| Crystal | Space group | System | experiment | Functional | Remark | Result |
|---|---|---|---|---|---|---|
| Zr2AlSi2 | P4/mbm | - | - | r²SCAN, from the Fermi surface | - | average Drude plasma frequency 3.78 eV |
| wurtzite MgS | P63mc | - | - | HSE06 | - | theoretical bandgap 4.6 eV |
| chalcopyrite AgInS2 | I-42d | - | density = 4.97 g/cm³ (chalcopyrite) | r2SCAN | - | crystal density 4.84 g cm⁻³; decomposition energy ΔEd (compound minus competing phases) -31 meV atom⁻¹; atomisation energy per atom 3.37 eV per atom |
| (10-1)-oriented Mn3Pd7 surface | C2/m | - | - | r2SCAN | - | surface energy 1.8 J m-2 |
| ThCu4Au | F-43m | - | - | anisotropic Eliashberg theory in r²SCAN | - | superconducting transition temperature from anisotropic Eliashberg theory with the r2SCAN functional 0.0 K |
| Y4RuCd | F-43m | - | - | r2SCAN | - | vF (rms) 1.12 10⁵ m/s; plasma frequency along the a axis 0.98 eV; Drude plasma frequency for E ∥ b 0.98 eV; ωp,c 0.98 eV |
| ordered TiIn0.2Al0.8 | P4/mmm | - | - | r2SCAN | - | volume per atom 17 Å^3/atom |
| (112)-oriented ScRu2Al surface | P4/mmm | - | - | r2SCAN | - | vacuum work function 4.0 eV |
| CsCu3O2 | P-3m1 | - | - | r²SCAN+U | - | formation energy per atom -0.9 eV per atom |
| ZnWO4 | P2/c | - | bulk modulus = 153 GPa (ultrasonic velocities) | r²SCAN+U | - | compression modulus 162 GPa |
| Ca3PbS4 | Pmmm | - | - | HSE06 | - | theoretical minimum direct band gap 2.82 eV |
| LaZrSbO6 | P312 | - | - | r2SCAN | - | formation energy per atom -2.9 eV per atom |
| pyrochlore Y2Hf2O7 | - | - | - | r²SCAN, without spin-orbit coupling, at 300 K | - | electron density-of-states effective mass 0.69 m_e; m*_DOS,h 3.97 m_e |
| Sm4O4Se3 | Amm2 | - | - | r²SCAN+rVV10 | - | formation energy per atom -3.1 eV per atom |
| Hf2ZrZnN | Cmcm | - | - | r2SCAN | - | crystal density 10.59 g cm⁻³; decomposition energy ΔEd (compound minus competing phases) 3 meV atom⁻¹; atomisation energy per atom 5.92 eV per atom; density of states at the Fermi level 0.68 per eV per atom |
| (105)-oriented Hf2Zn surface | I4/mmm | - | - | r2SCAN | - | surface energy 2.0 J m-2 |
| Hf3SiC | Cmcm | - | - | r2SCAN | - | vF (rms) 4.66 10⁵ m/s; plasma frequency along the a axis 5.28 eV; Drude plasma frequency for E ∥ b 3.21 eV; ωp,c 3.29 eV |
| Pd8Ge2Si | C2/m | - | - | r2SCAN | - | formation energy per atom -0.5 eV per atom |
| MAX-phase Ta2GaC | - | - | - | r2SCAN | - | G-modulus 121 GPa; tensile modulus 306 GPa |
| RbCu2TaTe4 | Ama2 | - | - | a fit to the RPA's screening (on r²SCAN's bands) | - | screening parameter μ 1.16 Å⁻¹ |
| rock salt ScSe | Fm-3m | at: L | - | r²SCAN, harmonic | - | minimum optical phonon frequency at q = 0 (r2SCAN, imaginary given as negative) 237 cm⁻¹; ω_max(Γ) (r2SCAN, no LO-TO splitting) 237 cm⁻¹; DFT (r2SCAN) frequency of the lowest-lying period-doubling lattice mode (imaginary taken as negative) 38 cm⁻¹; wavenumber of the largest imaginary mode at the r²SCAN level (written as negative, 0 if absent) 0 cm⁻¹; highest r2SCAN phonon frequency 239 cm⁻¹; r²SCAN mean phonon frequency 154 cm⁻¹ |
| (201)-oriented Ta2ReB2 surface | P4/mbm | - | - | r2SCAN | - | vacuum work function 4.7 eV |
| (001)-oriented Co2ZnSi surface | P4/mmm | - | - | r2SCAN | - | vacuum work function 4.3 eV |
| (112)-oriented CaAu2 surface | Imma | - | - | r2SCAN | - | vacuum work function 3.8 eV |
| In2O3 | Pbcn | - | In2O3 (Ia-3): thermal conductivity = 10 W/(m K) (ceramic, 298 K, approximate value) | Boltzmann equation in the hybrid HSE06 | - | relative coherence contribution to the lattice thermal conductivity at 300 K (BTE, HSE06) 4.00 %; max-to-min anisotropy ratio of the phonon thermal conductivity at 300 K from HSE06 BTE calculations 1.01; lattice thermal conductivity along the least conductive direction at 300 K (BTE, HSE06) 10.82 W/m-K; mean ratio of phonon linewidth to phonon frequency at 300 K from the Boltzmann equation with HSE06 force constants 2.00 %; Tr(κph)/3 at 300 K at the HSE06 level 10.9 W/m-K |
| MgBeGe2P4 | I-4 | - | - | r2SCAN | - | BTE-calculated LTC along the a axis at 300 K using r2SCAN 28.52 W/m-K; r2SCAN lattice thermal conductivity κL in the b direction at 300 K from the phonon Boltzmann equation 28.52 W/m-K; lattice thermal conductivity along the c axis at 300 K (BTE, r2SCAN) 28.42 W/m-K; cutoff MFP giving half of the total lattice thermal conductivity at 300 K by the BTE with the r2SCAN meta-GGA 230.3 nm; isotropic average of the lattice thermal conductivity tensor at 300 K without isotopic disorder (phonon Boltzmann equation, r2SCAN meta-GGA) 30.88 W/m-K; Γ_4ph/Γ_total of heat-carrying phonons at 300 K (r2SCAN, BTE) 5.6 % |
| Zn3BeS4 | P-43m | - | - | r2SCAN | - | formation energy per atom -1.0 eV per atom |
| Sc6ReO12 | R-3 | - | - | r²SCAN with the gap of HSE06, with independent particles | - | k_film(248 nm) 0.87; thin-film refractive index (n) at λ = 248 nm 2.30 |
| TiCu4Ag | F-43m | - | - | linear response in r²SCAN | - | λep 0.66 |
| HgMn2Te4 | Fd-3m | - | - | r²SCAN, for the best-conducting or the mean polarisation | above a zero of ε1 at 1.42 eV that is too damped to count | energy ħω_pl of the lowest plasma resonance (highest-conductivity or mean polarisation) 15.14 eV |
| Sr2MgAs2 | Ibam | - | - | r²SCAN+rVV10 | - | G-modulus 23 GPa; tensile modulus 60 GPa |
| trirutile Al2TeO6 | - | - | - | HSE06 | - | volume per atom 10 Å^3/atom |